SnB2TiS6 [R-3, no. 148], +1% biaxial strain in the (0001) plane, other dimensions held by HSEsol -> computed minimum direct energy gap 1.106 eV, E_strain 2.161 meV per atom, mean biaxial stress (tension positive) 1.738 GPa
SrV2PdSe8 [P-3, no. 147] by DFT-HSE06 -> computed minimum direct energy gap 0.928 eV, hole eff. mass (directional harmonic avg.) 0.802 m_e
KNO3 (nitrate of potash) [Pmmn, no. 59] by DSH -> computed minimum direct energy gap 9.020 eV
wurtzite beryllia, -1% uniaxial strain along [11-20] by GLLB-SC -> computed minimum direct energy gap 11.37 eV; vs experimental value: unstrained BeO (P63mc): band gap 10.6 eV
Li3VTe4 [P-43m] by DFT-PBEsol -> computed minimum direct energy gap 1.088 eV
tetragonal barium dioxide [I4/mmm, no. 139], +0.75% uniaxial strain along [001] by DFT-HSE06 -> computed minimum direct energy gap 3.776 eV
Ag2Ga2S3Te [C2, no. 5], -1.5% biaxial strain in the (001) plane by DFT-PBEsol -> computed minimum direct energy gap 0.814 eV
Al5P4Sb [I-4], -3% biaxial strain in the (001) plane by DFT-HSE06 -> computed minimum direct energy gap 2.041 eV
ordered Sc0.5In0.5N [I41/amd, no. 141], at 10 GPa by DD-RSH-CAM -> computed minimum direct energy gap 3.136 eV
B4AsSb3 [R3m, no. 160] by DFT-PBEsol -> computed minimum direct energy gap 0.901 eV
H (hydrogen) [I4/mmm, no. 139], at 1 GPa by HISS -> computed minimum direct energy gap 11.69 eV; vs experimental value: H2 (P63/mmc) at ambient pressure: band gap 14.5 eV (vacuum-ultraviolet absorption)
NaAlPH [P63mc] by DFT-HSE06 -> computed minimum direct energy gap 3.803 eV
GeGa2O4 [Ama2, no. 40], -1% biaxial strain in the (010) plane by HSE12 -> computed minimum direct energy gap 5.113 eV
rock-salt ScN [Fm-3m], +4.5% uniaxial strain along [111], other dimensions held by DFT-HSE06 -> computed minimum direct energy gap 1.913 eV, E_strain 32.33 meV per atom, uniaxial stress (+ tensile, − compressive) 20.01 GPa; vs experimental value: unstrained ScN (rock-salt, Fm-3m): smallest direct gap 2.1 eV
Mg5SSeTe3 [R3m], +0.8% uniaxial strain along [0001] by DFT-HSE06 -> computed minimum direct energy gap 2.472 eV
TiFeCoGa [F-43m, no. 216] by HSEsol -> computed minimum direct energy gap 0.957 eV
Ca3Nb2O8 [C2/m, no. 12] by DFT-HSE06 -> computed minimum direct energy gap 5.972 eV
ScInS2 [R3m, no. 160], -2.4% biaxial strain in the (0001) plane by BLYP -> computed minimum direct energy gap 1.764 eV
ordered Si0.4Ge0.6 [R-3m, no. 166] by HISS -> computed minimum direct energy gap 1.629 eV
Al4BP5 [R3m, no. 160], on the lattice of Al4BAs5 by DFT-r2SCAN -> computed minimum direct energy gap 1.059 eV
PbSn2ZnS4 [Cm, no. 8], +1.5% biaxial strain in the (100) plane by HSEsol -> computed minimum direct energy gap 1.521 eV, E_strain 1.859 meV per atom, mean biaxial stress (tension positive) 0.791 GPa
TaRuAs [F-43m, no. 216], -1.5% biaxial strain in the (111) plane by PBEsol+SOC -> computed minimum direct energy gap 0.942 eV
ordered SnSe0.2Te0.8 [R-3m, no. 166], on the lattice of Pb5SeTe4 by DFT-PBEsol (remark: doubtful: the gap is so narrow that the bands may be crossed or inverted) -> computed minimum direct energy gap 0.045 eV
SnSi2 [I41/amd, no. 141], -0.8% biaxial strain in the (110) plane by MGGAC -> computed minimum direct energy gap 0.608 eV
TaIrGe [F-43m], +1% biaxial strain in the (110) plane by HISS -> computed minimum direct energy gap 2.753 eV
BeTe [F-43m], +1% uniaxial strain along [001] by vdW-DF3-opt2 -> computed minimum direct energy gap 3.682 eV; vs experimental value: unstrained BeTe (zinc blende, F-43m): smallest direct gap 4.1 eV (300 K, optical reflection)
Al4PAs2Sb [I-4] by PBEsol0 -> computed minimum direct energy gap 2.291 eV
Ru2Ge3 [P-4c2], at 6 GPa by DFT-HSE06 -> computed minimum direct energy gap 0.741 eV; vs experimental value: Ru2Ge3 (tetragonal high-temperature phase, P-4c2) at ambient pressure: band gap 0.34 eV (high-temperature phase, gap derived from resistivity, resistivity vs temperature)
Li7TaO6 [R3, no. 146], -1.2% uniaxial strain along [0001] by QSGW -> computed minimum direct energy gap 8.410 eV
Hg2AgAlS4 [I-42m] by DFT-HSE06 -> computed minimum direct energy gap 1.602 eV
In2GeTe [I-42d], -0.8% biaxial strain in the (001) plane by mBJ -> computed minimum direct energy gap 0.470 eV
Lu2O2S (lutetium oxysulphide) [P-3m1, no. 164], on the lattice of Sc2O2S by DFT-HSE06 -> computed minimum direct energy gap 4.522 eV; vs experimental value: Lu2O2S (P-3m1): optical gap 4.48 eV (at an unstated temperature, by diffuse reflectance, on a powder)